1. cubic Co₃NiSi₈ (Pm3̄m), at 12 GPa: DFT-PBEsol average volume per atom 12.0 Å3/atom
2. monoclinic SnGeSiO₆ (P2): DFT-r2SCAN average volume per atom 17.2 Å3/atom
3. hexagonal ScNi₅ (P6/mmm), -2.4% uniaxial strain along [0001]: DFT-PBE average volume per atom 12.7 Å3/atom [experiment: unstrained ScNi5 (P6/mmm): volume 12.34 Å³/atom (diffraction)]
4. L12 AlFe₃: MACE-MPA-0 (machine-learned potential) average volume per atom 11.8 Å3/atom
5. rhombohedral ordered Nb₀.₅Ta₀.₅ (R3̄m): WC average volume per atom 18.1 Å3/atom
6. hexagonal WS₂ (P6₃/mmc): PET-OMat-S+D3(BJ) (machine-learned potential) average volume per atom 17.6 Å3/atom [experiment: volume 17.68 Å³/atom (diffraction)]
7. corundum-type Ti2O3 (R-3c), -1% biaxial strain in the (10-10) plane: MACE-MPA-0 (machine-learned potential) average volume per atom 10.5 Å3/atom [experiment: unstrained Ti2O3 (R-3c): volume 10.44 Å³/atom (diffraction)]
8. orthorhombic ZrSi₂O₆ (C222), -1% uniaxial strain along [010]: DFT-PBEsol average volume per atom 17.1 Å3/atom